Calculated properties

- tetragonal NiBa₄O₅ (No. 129): r²SCAN+U mean atomic volume 19 Å^3/atom
- PF3 (P63mc): HSE06+D3 mean atomic volume 19 Å^3/atom
- rhombohedral SnBi₃Ba₃KO₁₂ (No. 166): r²SCAN+rVV10 mean atomic volume 15 Å^3/atom
- tetragonal CdCaO₂ (No. 123): r2SCAN mean atomic volume 13 Å^3/atom
- cubic CuCo₃ (No. 221): r2SCAN mean atomic volume 11 Å^3/atom
- monoclinic Cd₃HgGeTe₆ (No. 5): HSE06 mean atomic volume 35 Å^3/atom
- Mo2Os2N (R-3m): vdW-DF-cx mean atomic volume 13 Å^3/atom
- cubic Sn₃Pt₄Zr₃YSb (No. 215): r2SCAN mean atomic volume 22 Å^3/atom
- orthorhombic NiNa₂Te₂ (No. 71), non-spin-polarized: r²SCAN+rVV10 mean atomic volume 26 Å^3/atom
- monoclinic KHI₂ (No. 12): r²SCANh mean atomic volume 41 Å^3/atom
- Sn2Sb (R-3m): r²SCAN+rVV10 mean atomic volume 34 Å^3/atom
- ZnSe (P42/mnm): r²SCAN+rVV10 mean atomic volume 24 Å^3/atom [lab value: ZnSe (F-43m): volume 22.76 Å³/atom (diffraction)]
- monoclinic Ti₂Cu₃Na₆GeO₁₂ (No. 7): r²SCAN+U mean atomic volume 14 Å^3/atom
- hexagonal Ta₃BiS₆ (No. 182): r2SCAN mean atomic volume 21 Å^3/atom
- orthorhombic Cd₄Ba₉Sb₈Te (No. 26): r²SCAN+rVV10 mean atomic volume 37 Å^3/atom
- rhombohedral InGe₂SbTe₆ (No. 146): r²SCAN+rVV10 mean atomic volume 32 Å^3/atom
- orthorhombic InTi₃N (No. 63): r2SCAN mean atomic volume 15 Å^3/atom
- trigonal Y₂SeS₂ (No. 164): r2SCAN mean atomic volume 25 Å^3/atom
- orthorhombic GeSe: HSEsol mean atomic volume 22 Å^3/atom [lab value: volume 22.91 Å³/atom (diffraction)]
- cubic CoFeHf₂ (No. 225): r2SCAN mean atomic volume 16 Å^3/atom
- orthorhombic Cr₂V₂SiB₆ (No. 65): r2SCAN mean atomic volume 8 Å^3/atom
- monoclinic Zn₅CdTl₄Te₈ (No. 5): r2SCAN mean atomic volume 30 Å^3/atom
- orthorhombic Sn₂InNiCo₂ (No. 65): r2SCAN mean atomic volume 17 Å^3/atom
- monoclinic Mn₂HF₃ (No. 12): r²SCAN+U mean atomic volume 13 Å^3/atom
- cubic Ti₈Ga₈Ac₈Sr₇BaO₄₈ (No. 216): PBE0 mean atomic volume 12 Å^3/atom
- MgNiPt2O6 (R3): r²SCAN+U mean atomic volume 10 Å^3/atom
- ZrSi (Fm-3m): r2SCAN mean atomic volume 20 Å^3/atom [lab value: ZrSi (Cmcm): volume 17.49 Å³/atom (diffraction)]
- cubic PbPtTi (No. 216): r2SCAN mean atomic volume 21 Å^3/atom
- cubic TiAlCsO₄ (No. 216): r2SCAN mean atomic volume 20 Å^3/atom
- Zn2Ge2AsP3 (C2): HSE06 mean atomic volume 21 Å^3/atom
- ZrSnO4 (Pmn21): r2SCAN mean atomic volume 13 Å^3/atom
- MgPtTeO6 (P42nm): HSE06 mean atomic volume 11 Å^3/atom